Calculated properties

HSE06@PBE run on beta-AlGaO3 finished: calculated bandgap = 5.06 eV [expt.: AlGaO3 (alloy, R-3c): band gap 6.45 eV (film, XPS energy-loss onset)]
DFT (PBE) run on (11-20) ordered Mg0.5Zn0.5Se surface (#156), film thickness 4.1 Å finished: E_vac − E_VBM = 6.21 eV
revPBE+D3(BJ)+SOC run on PbSiCS (#160), 2D sheet, 1 ML finished: hole eff. mass (directional harmonic avg.) = 0.546 m₀
DFT-LDA run on (10-11) R8 Si surface (#148), H-terminated 19.8 Å slab finished: EA = 4.09 eV
PBE+D3(BJ) run on ordered Mg0.5Zn0.5O (#156), gallium incorporated on the zinc sublattice (site 1 of 2), on 1 of 8 sublattice sites (remark: doubtful: it includes the strain energy of another functional's geometry) finished: ΔE_sub = 0.19 eV
PBEsol+D3 run on CuAu-ordered Ga0.5Al0.5N, neutral lithium interstitial, 32 atoms per supercell finished: calculated max. energy gap near E_F = 2.855 eV, calculated highest occupied to lowest unoccupied eigenvalue gap = 0.000 eV
MACE-MPA-0+D3(BJ) (machine-learned potential) run on Sn3ZnO4 (#25) finished: incompressibility = 42 GPa
HSE06@PBE run on (11-20) B2NP surface (#156), film thickness 5.8 Å finished: calculated min. direct gap = 1.822 eV